Computed values

MACE-MPA-0 (machine-learned potential) predicts that Zr8Ru3Zn in P4/mmm has a VRH shear modulus G of 48.53 GPa, a Young's modulus (Voigt–Reuss–Hill average) of 130.7 GPa, a C11 of 225.3 GPa, a C12 of 98.99 GPa, a C13 of 110.5 GPa and a C33 of 189.2 GPa.
HSE06 predicts that VCo3B2 in P6/mmm has a V/N of 9 Å^3/atom.
r2SCAN+D3(BJ) gives C20H28Br2O4 in P21/c a V/N of 9 Å^3/atom. In experiments on C20H28Br2O4 (P21/c), the volume is 9.72 Å³/atom (100 K, diffraction).
r2SCAN predicts that ordered AlGaS2.5Se0.5 in C2, no. 5 (+1.5% (001) biaxial strain) has a V/N of 19 Å^3/atom.
SevenNet-l3i5+D3(BJ) (machine-learned potential) gives Ge1 In2 O6 Zn1 in P-3m1, no. 164 (remark: without LO-TO splitting) a top zone-centre optical mode of 635 cm^-1.
HSE06 predicts that Cs1 F6 Li1 Zr1 in P312, no. 149 has a heat of formation of -3.6 eV/atom.
WC predicts that Al1 Ge1 Ni1 in F-43m, no. 216 has a computed band gap of 0.0 eV.
optB86b-vdW+U+SOC gives hexagonal gadolinium oxide in P-3m1, no. 164 ((10-10) in-plane biaxial strain of +1.5%, no out-of-plane cell relaxation) a maximum local spin moment of 6.802 Bohr magnetons and a maximum absolute local orbital moment of 0.008 Bohr magnetons.
r2SCAN gives Ca2GeO4 (calcium orthogermanate) in I4/mmm, no. 139 (pressure: 16 GPa) a computed lowest direct bandgap of 5.395 eV.
LDA (VWN) predicts that GaBiSe2Te in P3m1 has an electronic density of states near the Fermi level (within about 0.2 eV) of 0.095 states/eV per atom.
v2-sregTM predicts that ordered Sn0.5Ge1.5Pb3 in I-4m2, no. 119 (-3% (001) biaxial strain) has an electronic density of states near the Fermi level (within about 0.2 eV) of 0.172 states/eV per atom.
PBEsol gives Co5 Hg1 in Cmmm, no. 65 a lowest zone-center optical phonon frequency (negative if imaginary) of 93.05 cm^-1.
SevenNet-0 (machine-learned potential) gives In1 Mg1 Ni1 Pt1 in P4/mmm, no. 123 (remark: without LO-TO splitting) a top zone-centre optical mode of 255 cm^-1.
mBEEF predicts that Sr2NiPtO6 in P-3m1 (on the lattice of Ba2NiPtO6) (remark: doubtful) has a hole eff. mass (directional harmonic avg.) of 3.651 m_e.
WC predicts that Nb4 Ni3 in P6/mmm, no. 191 (cell parameters taken from Nb4Au3) has an electronic density of states near the Fermi level (within about 0.2 eV) of 1.333 states/eV per atom.
HSE06 gives ordered InTe0.5Se0.5 in Fmmm, no. 69 a computed band gap of 0.4 eV.